At the PET-MAD-S 1.6 (machine-learned potential) level, germanium carbide (P42/mnm) shows a volume of 12.5 Å³/atom.
According to GGA-PBEsol, In2La3 (Immm) (under biaxial strain of -2.4% in the (010) plane) has a volume of 29.6 Å³/atom.
According to SevenNet-l3i5 (machine-learned potential), Li4OBrI (I4mm) (remark: doubtful: it relaxed to a cell whose proportions differ from the given one's by over 8%) has a volume of 18.9 Å³/atom.
At the GGA-PBEsol level, Cu3PSe4 (P-43m) (+1% biaxial strain in the (001) plane) shows a volume of 20.2 Å³/atom. As measured, unstrained Cu3PSe4 (Pmn21) has a volume of 20.39 Å³/atom (diffraction).
At the HSE12s level, AgZn (I41/amd) shows a volume of 16.3 Å³/atom. In the lab, AgZn (Pm-3m) shows a volume of 15.72 Å³/atom (diffraction).
At the DFT-LDA level, Ga3InTe2S2 (P3m1) (under 1.5 GPa pressure) shows a volume of 24.5 Å³/atom.
According to r²SCAN, LaCu2AsP (I4mm) has a volume of 17.9 Å³/atom.
According to SevenNet-0 (machine-learned potential), MgNi2In (P63/mmc) has a volume of 15.4 Å³/atom.
According to GGA-PBEsol, tetragonal AISe has a volume of 27.3 Å³/atom. Measurements on AgInSe2 (I-42d) find a volume of 27.00 Å³/atom (diffraction).
According to MS-PBEl, ZrFeRhGa (F-43m) has a volume of 14.6 Å³/atom.
According to GGA-PBEsol, Mg3SeS2 (Cmcm) has a volume of 18.4 Å³/atom.
According to PET-MAD-S 1.6 (machine-learned potential), Mg2Cd2ZnSe5 (Imm2) has a volume of 26.5 Å³/atom.
At the HSE level, Ni5Ta (Cmmm) shows a volume of 11.5 Å³/atom.
According to PET-MAD-S 1.6 (machine-learned potential), Cu2Rh (P-3m1) has a volume of 12.4 Å³/atom.
According to PET-MAD-S 1.6 (machine-learned potential), InCu2 (Cmcm) (under 8 GPa pressure) has a volume of 13.8 Å³/atom.
At the r²SCAN level, La3KCs2Te6 (C2/m) shows a volume of 42.7 Å³/atom.
According to r2SCAN+rVV10, PbSrBr4 (P4/mmm) has a volume of 32.8 Å³/atom.
According to optB88-vdW, rutile SnO2 (P42/mnm) (+1% biaxial strain in the (100) plane) has a volume of 12.6 Å³/atom. Experimentally, unstrained SnO2 (P42/mnm) has a volume of 11.92 Å³/atom (diffraction).
According to r²SCAN, ordered GaP0.8Sb0.2 (Imm2) has a volume of 21.7 Å³/atom.
At the PET-OMat-S (machine-learned potential) level, In4GeS3 (I4/mmm) (uniaxially strained by -1% along [100]) shows a volume of 22.7 Å³/atom.
According to SG4, Sn3Pd2 (P-3m1) has a volume of 20.9 Å³/atom.
According to SevenNet-0 (machine-learned potential), Cu2Sb-type manganese aluminum germanide (uniaxially strained by -2% along [001]) has a volume of 15.0 Å³/atom. As measured, unstrained MnAlGe (P4/nmm) has a volume of 15.15 Å³/atom (diffraction).
According to GGA-PBEsol, ordered ZnS0.25Te0.75 (P3m1) has a volume of 25.7 Å³/atom.
According to vdW-DF3-opt2, IBrCl2 (P-1) (under 4 GPa pressure) has a volume of 26.0 Å³/atom.